First-principles data

| Compound | Space group | Functional | Remark | Result | lab value |
|---|---|---|---|---|---|
| KBiS2 (potassium bismuth sulfide) | P-3m1, #164 | HSE06 | - | theoretical energy gap 1.92 eV | KBiS2 (R-3m): optical gap 1.55 eV (at room temperature, by diffuse reflectance, on a powder) |
| KLiO4Zn3 | Cm, #8 | r²SCAN+D4 | doubtful: it includes the strain energy of another functional's geometry | enthalpy of formation -1.72 eV per atom | - |
| Mg4OSb2 | I4/mmm, #139 | MS-PBEl | - | V/N 19.6 Å3/atom | - |
| CdHg3Te4 | P-4m2 | PBEsol | without LO-TO splitting | highest Γ-point phonon frequency 146 1/cm | - |
| CaO2Sb2Sc2Sr | Pmm2, #25 | MACE-MPA-0 (machine-learned potential) | - | enthalpy of formation -2.07 eV per atom | - |
| AgAlGeSe4 | I-4 | r²SCAN | - | average high-frequency dielectric constant 6.977; long-wavelength index of refraction (isotropic average) 2.641 | - |
| Mo2Si8TiW | P4/mmm, #123 | r²SCAN | - | density of states within about 0.4 eV of the Fermi energy 0.211 states/eV per atom | - |
| RbLaTl2Br6 | R3 | evGW@r²SCAN | - | theoretical energy gap 6.75 eV | - |